CsAgF4 (caesium tetrafluoroargentate(III)) (I4/mcm, tetragonal)
functional: r2SCAN
volume per atom: 20.7 Å3/atom

NiO(OH) (R-3m)
functional: r2SCAN
formation enthalpy: -1.05 eV per atom
experiment: NiO(OH) (phase not stated): formation enthalpy -391.2 kJ/mol (298 K)

Nb-V-Rh compound Nb4VRh3 (P-4m2, tetragonal)
functional: PBE
formation enthalpy: -0.28 eV per atom

K2CoSnO4 (I-4)
functional: r2SCAN+U
largest atomic magnetic moment: 2.50 μ_B
magnetic polarization J: 0.27 T
ferromagnetic stabilization energy relative to the lowest competing magnetic order: 1 meV per magnetic atom

cesium protactinium selenide (CsPaSe3) (R-3m, rhombohedral)
functional: r2SCAN+rVV10
formation enthalpy: -1.61 eV per atom

Ag2RhSnSe4 (P2/m)
functional: r2SCAN
K_0: 74 GPa

rhodium osmium oxide (RhOsO4) (Cmmm, orthorhombic)
functional: r2SCAN
density: 9.37 g/cm³
E_coh: 5.27 eV per atom
total DOS at the Fermi energy: 0.115 per eV per atom

tetragonal PbTiO3 (P4mm)
functional: r2SCANh
calculated minimum direct energy gap: 3.98 eV
density: 7.64 g/cm³
energy relative to competing phases: -22 meV per atom
experiment: density 7.999 g/cm³ (tetragonal, single crystal)

Lu4Ru7Ge6 (Im-3m)
functional: r2SCAN
formation enthalpy: -0.65 eV per atom

strontium chromium tungsten oxide (Sr3Cr2W2O12) (P-4m2, tetragonal)
functional: HSE06
calculated minimum direct energy gap: 2.92 eV

PtPoO4 (P2_1/c, monoclinic)
functional: r2SCAN+rVV10
volume per atom: 12.6 Å3/atom

EuTiO3 (europium(II) titanate) (Pm-3m, cubic)
functional: r2SCAN
remark: the magnetic order is undecided
magnetic moment: 0.00 μB/atom
experiment: EuTiO3 (I4/mcm): saturation moment per atom 1.386 μB (powder, in a saturating field, 1.3 K, saturation magnetisation above 1.4 T)

CsCaAlF6 (F-43m)
functional: r2SCAN
formation enthalpy: -3.77 eV per atom

barium strontium tin nitride (Ba2SrSnN) (Cmcm, orthorhombic)
functional: r2SCAN+rVV10
remark: the magnetic order is undecided
magnetic moment: 0.00 μB/atom

SrGeN2 (C2/c)
functional: r2SCAN
formation enthalpy: -0.64 eV per atom

K4Sb2Br3Cl9 (P1, triclinic)
functional: HSEsol
formation enthalpy: -1.36 eV per atom